DFT results

| Compound | Symmetry | System | Theory | Remark | Top optical phonon [cm-1] | measured |
|---|---|---|---|---|---|---|
| intermetallic ScCu₄In | F-43m | - | hybrid DFT (HSE06) | without LO-TO splitting | 293 | - |
| InAlS3 | R32 | - | PET-OMAD-S (machine-learned potential) | without LO-TO splitting | 368 | - |
| intermetallic AgMgSn | I4mm | - | DFT-PBEsol | without LO-TO splitting | 200 | - |
| BP | P-6m2 | uniaxial [1-100] strain of -2% | rVV10 | without LO-TO splitting | 990 | unstrained BP (zinc blende, F-43m): highest zone-centre phonon 794 cm⁻¹ (300 K, Raman scattering) |
| AlBN₂ | R3m | +3% biaxial strain parallel to (0001) | DFT (r2SCAN) | without LO-TO splitting | 1022 | - |
| Be₂SnGeP₄ | I-4 | -1% biaxial strain parallel to (001) | DFT (r2SCAN) | without LO-TO splitting | 606 | - |
| AgInAu | Ima2 | - | DFT-PBEsol | without LO-TO splitting | 202 | - |
| intermetallic Mo₇Ir | I4/mmm | - | PET-OMat-S (machine-learned potential) | without LO-TO splitting | 244 | - |
| KHBr₂ | R-3m | uniaxial [1-100] strain of -3.6% | PET-OMat-S (machine-learned potential) | without LO-TO splitting | 890 | - |
| Eu₂Fe₄AsP₃ | Amm2 | lattice fixed to that of Eu₂Pd₄AsP₃ | PET-OMat-S (machine-learned potential) | without LO-TO splitting | 314 | - |
| AgCu2AsSe4 | Pmn21 | - | MACE-MPA-0 (machine-learned potential) | without LO-TO splitting | 220 | - |
| intermetallic WCu₂ | I4/mmm | - | DFT-PBEsol | without LO-TO splitting | 241 | - |
| intermetallic VRh | P2/m | - | DFT (r2SCAN) | without LO-TO splitting | 294 | - |
| wurtzite BeO | P63mc | +2% uniaxial strain along [1-100] | r²SCAN+D3(BJ) | without LO-TO splitting | 895 | unstrained BeO (bromellite, P63mc): highest zone-centre phonon 1097 cm⁻¹ (Raman) |
| HgZn7Te8 | P3m1 | - | Stillinger-Weber (force field) | without LO-TO splitting | 277 | - |
| ScGe | Cmcm | +3% shear strain between [001] and [100] | DFT-PBEsol | without LO-TO splitting | 282 | - |